Computed values

| Formula | Symmetry | System | observed | Method | Remark | Computed VBM–CBM gap [eV] |
|---|---|---|---|---|---|---|
| cubic MgTbPb | F-43m | - | - | GGA-PBEsol | - | 0.00 |
| rhombohedral ZnSnN2(11-20) surface | R3m | d_slab = 6.8 Å | - | DFT-LDA | - | 0.25 |
| FeNi2Zn | Pmmm | (110) surface, 8.1 Å film | - | GGA-PBEsol | - | 0.00 |
| β-Si3N4 | P63/m | (0001) surface, 7.3 Å film | bulk Si3N4 (amorphous): band gap 5.0 eV (stoichiometric) | PBE+D3(BJ) | - | 1.92 |
| monoclinic BaGa2As2(010) surface | P21/c | d_slab = 14.8 Å | - | HSE06@PBE | - | 1.42 |
| monoclinic As2Te3 | C2/m | nanosheet, 2 monolayers | bulk As2Te3 (C2/m): band gap 1.0 eV (298 K) | PBEsol+D3 | - | 0.57 |
| SC16 GaAs(110) surface | Pa-3 | d_slab = 12.2 Å | GaAs (phase not stated): band gap 1.5 eV (single crystal, (110) face, n-type, tunneling gap at clean surface region, scanning tunneling spectroscopy) | HSE06 hybrid DFT | - | 0.76 |
| BaTlSiH | P3m1 | (11-20) surface, 11.3 Å film | - | HSE06@PBE | - | 0.80 |
| trigonal Zn2AsI | P3m1 | - | - | HSE06@PBE | - | 1.18 |
| monoclinic Y2ScGaAl2N6 | C2 | - | - | PBEsol0 | - | 2.86 |
| LiNbO3-type LiTaO3 | - | - | band gap 4.6 eV | WC | - | 3.85 |
| SnCSi6 | R3m | - | - | SCAN | - | 0.00 |
| orthorhombic TiMoSi4(110) surface | F222 | d_slab = 6.1 Å | - | PW91 | - | 0.00 |
| trigonal Ga3AsSb2(11-20) surface | P3m1 | d_slab = 6.3 Å | - | GGA-PBEsol | doubtful: the gap is so narrow that the bands may be crossed or inverted | 0.02 |
| orthorhombic KNa2AuO2(001) surface | Pnnm | d_slab = 4.0 Å | - | HSE06@PBE | - | 2.64 |
| tetragonal TlGaTe2(101) surface | I4/mcm | d_slab = 5.3 Å | bulk TlGaTe2 (I4/mcm): band gap 0.84 eV (thermal gap from electrical transport) | HSE06@PBE | - | 1.16 |
| monoclinic WMoGe2Si2(110) surface | C2/m | d_slab = 12.2 Å | - | GGA-PBE | - | 0.00 |
| TaNbC2 | P-6m2 | - | - | revPBE | - | 0.00 |
| ZrGeO4 | - | film with its surfaces parallel to the (001) planes, ~11 Å thick | - | HSE06@PBE | - | 5.55 |
| cubic KNa | Pm-3m | - | - | GGA-PBE | - | 0.00 |
| triclinic Mg2H4MoWO10 | P1 | - | - | GGA-PBEsol | - | 4.06 |
| tetragonal LaYSe2 | P4/mmm | - | - | WC | - | 0.00 |
| cubic Cs2CaHgF6 | Fm-3m | - | - | WC | - | 3.51 |
| monoclinic ZrW3Te8 | Pm | - | - | r2SCAN+SOC | - | 0.00 |